{"formula": "WMoS2Se2", "sg": "R3m", "xc": "LAK", "calculated widest gap near the Fermi level [eV]": 0.904, "calculated gap between filled and empty levels [eV]": 0.904, "measured": "WMoS2Se2 (alloy, P63/mmc): optical gap = 1.74 eV (nanostructure, UV-Vis absorbance)"}